{"formula": "Ca₂ZnIn₂", "sg": "#12", "xc": "r2SCAN+SOC", "cell volume per atom [Å³/atom]": 26.6}
{"formula": "NbWCN", "sg": "#6", "xc": "GGA-PBEsol", "cell volume per atom [Å³/atom]": 12.6}
{"formula": "Fe₂Co₃Al", "sg": "#164", "xc": "MACE-MPA-0 (machine-learned potential)", "cell volume per atom [Å³/atom]": 11.7}
{"formula": "tritantalum pentanitride (Ta₃N₅)", "sg": "#63", "case": "+0.5% biaxial strain in the (100) plane", "xc": "GGA-PBEsol", "cell volume per atom [Å³/atom]": 12.8, "experiment": "unstrained Ta3N5 (Cmcm): volume = 12.73 Å³/atom (diffraction)"}
{"formula": "Zr₈Co₃Cu", "sg": "#21", "case": "+1% biaxial strain in the (010) plane", "xc": "MACE-MPA-0 (machine-learned potential)", "cell volume per atom [Å³/atom]": 18.8}
{"formula": "Rb₂MnCl₆", "sg": "#225", "case": "spins parallel", "xc": "GGA-PBEsol", "cell volume per atom [Å³/atom]": 26.0, "experiment": "Rb2MnCl6 (Fm-3m): volume = 26.45 Å³/atom (diffraction)"}
{"formula": "K2TaAlO6", "sg": "P4/mmm", "case": "P4/mmm order with 67% unlike pairs", "xc": "r2SCAN+D3(BJ)-ATM+SOC", "cell volume per atom [Å³/atom]": 11.9}
{"formula": "YbRh₃B₂", "sg": "#191", "xc": "GGA-PBEsol", "cell volume per atom [Å³/atom]": 12.5}